{"formula": "Cu2SO3", "sg": "P2_1/c", "xc": "SevenNet-0 (machine-learned potential)", "remark": "without LO-TO splitting", "highest phonon wavenumber at q = 0 (without LO–TO splitting) [cm-1]": 820}
{"formula": "Zn3HgSe4", "sg": "Pmm2", "xc": "Stillinger-Weber (force field)", "remark": "without LO-TO splitting", "highest phonon wavenumber at q = 0 (without LO–TO splitting) [cm-1]": 329}
{"formula": "NaAg3HfTe4", "sg": "P-43m", "xc": "MACE-MPA-0 (machine-learned potential)", "remark": "without LO-TO splitting", "highest phonon wavenumber at q = 0 (without LO–TO splitting) [cm-1]": 181}
{"formula": "RbInBiH", "sg": "P3m1", "xc": "PBEsol", "remark": "without LO-TO splitting", "highest phonon wavenumber at q = 0 (without LO–TO splitting) [cm-1]": 1360}
{"formula": "nickeline (nickel monoarsenide)", "case": "biaxial ε∥ = +1.5%, (10-10) plane", "xc": "PBEsol", "remark": "without LO-TO splitting", "highest phonon wavenumber at q = 0 (without LO–TO splitting) [cm-1]": 277}
{"formula": "Cd3Be5S4Se4", "sg": "P3m1", "xc": "MACE-MPA-0 (machine-learned potential)", "remark": "without LO-TO splitting", "highest phonon wavenumber at q = 0 (without LO–TO splitting) [cm-1]": 586}
{"formula": "HfNi2Zn", "sg": "P4/mmm", "xc": "PET-OMat-S (machine-learned potential)", "remark": "without LO-TO splitting", "highest phonon wavenumber at q = 0 (without LO–TO splitting) [cm-1]": 209}
{"formula": "chromium disilicide", "sg": "P4/mmm", "xc": "PBEsol", "remark": "not the ground state; without LO-TO splitting", "highest phonon wavenumber at q = 0 (without LO–TO splitting) [cm-1]": 461, "experiment": "CrSi2 (P6222): highest zone-centre phonon = 456 cm⁻¹ (the highest Raman-active mode, at 295 K, by Raman spectroscopy, on a single crystal)"}
{"formula": "BaCrS2O8", "sg": "R-3", "xc": "MACE-MPA-0 (machine-learned potential)", "remark": "without LO-TO splitting", "highest phonon wavenumber at q = 0 (without LO–TO splitting) [cm-1]": 1063}
{"formula": "K2InGaSb2", "sg": "Cm", "xc": "PBEsol", "remark": "without LO-TO splitting", "highest phonon wavenumber at q = 0 (without LO–TO splitting) [cm-1]": 186}
{"formula": "C5H4N2O3Se2", "sg": "P-1", "xc": "rVV10", "remark": "without LO-TO splitting", "highest phonon wavenumber at q = 0 (without LO–TO splitting) [cm-1]": 3459}
{"formula": "Zr2TiGa3", "sg": "P4/mmm", "xc": "PBEsol", "remark": "without LO-TO splitting", "highest phonon wavenumber at q = 0 (without LO–TO splitting) [cm-1]": 215}
{"formula": "4H-Ge", "sg": "P63/mmc", "case": "+4.5% shear strain between [0001] and [11-20]", "xc": "GFN1-xTB (tight binding)", "remark": "without LO-TO splitting", "highest phonon wavenumber at q = 0 (without LO–TO splitting) [cm-1]": 231, "experiment": "unstrained Ge (diamond, Fd-3m): highest zone-centre phonon = 300.6 cm⁻¹ (Raman)"}
{"formula": "LiBa2AuAs2", "sg": "P-6m2", "xc": "r2SCAN", "remark": "without LO-TO splitting", "highest phonon wavenumber at q = 0 (without LO–TO splitting) [cm-1]": 337}
{"formula": "Ca2CrO3Cl", "sg": "P4/nmm", "xc": "LDA", "remark": "without LO-TO splitting", "highest phonon wavenumber at q = 0 (without LO–TO splitting) [cm-1]": 732}
{"formula": "PbNbF6", "sg": "Fm-3m", "xc": "LDA", "remark": "without LO-TO splitting", "highest phonon wavenumber at q = 0 (without LO–TO splitting) [cm-1]": 629}
{"formula": "Cd2Pb", "sg": "Fm-3m", "case": "in the Mg2Pb lattice", "xc": "r2SCAN", "remark": "without LO-TO splitting", "highest phonon wavenumber at q = 0 (without LO–TO splitting) [cm-1]": 110}
{"formula": "Bi2Se3S", "sg": "Cm", "xc": "SevenNet-0+D3(BJ) (machine-learned potential)", "remark": "without LO-TO splitting", "highest phonon wavenumber at q = 0 (without LO–TO splitting) [cm-1]": 240}
{"formula": "Sr2HfPt4Ga3", "sg": "P-4m2", "xc": "SevenNet-l3i5 (machine-learned potential)", "remark": "without LO-TO splitting", "highest phonon wavenumber at q = 0 (without LO–TO splitting) [cm-1]": 187}
{"formula": "InGa5P3Sb3", "sg": "P3m1", "xc": "PET-OMat-S (machine-learned potential)", "remark": "without LO-TO splitting", "highest phonon wavenumber at q = 0 (without LO–TO splitting) [cm-1]": 333}
{"formula": "Na2InGaS4", "sg": "Amm2", "xc": "PBEsol", "remark": "without LO-TO splitting", "highest phonon wavenumber at q = 0 (without LO–TO splitting) [cm-1]": 339}
{"formula": "gray elemental selenium", "case": "uniaxially strained by +4.5% along [11-20]", "xc": "r2SCAN+D3(BJ)", "remark": "without LO-TO splitting", "highest phonon wavenumber at q = 0 (without LO–TO splitting) [cm-1]": 238, "experiment": "unstrained Se (trigonal, P3121): highest zone-centre phonon = 237 cm⁻¹ (A1 mode, Raman scattering)"}
{"formula": "Fe2NiSn", "sg": "P4/mmm", "case": "in the Ir2NiSn lattice", "xc": "PBEsol", "remark": "without LO-TO splitting", "highest phonon wavenumber at q = 0 (without LO–TO splitting) [cm-1]": 231}
{"formula": "C7H9N", "sg": "C2/c", "case": "P = 3 GPa", "xc": "HSE06+D3", "remark": "without LO-TO splitting", "highest phonon wavenumber at q = 0 (without LO–TO splitting) [cm-1]": 3207}